Simulation summary

rocksalt YSb (space group Fm-3m)
functional: B3LYP
lattice parameter a: 6.278 angstrom
expt.: a = 6.163 Å (rock salt, powder XRD refinement)

RuO2 (space group P42/mnm)
functional: r²SCAN+D3
lattice parameter a: 4.486 angstrom
lattice parameter c: 3.106 angstrom
expt.: a = 4.51, c = 3.11 Å (tetragonal)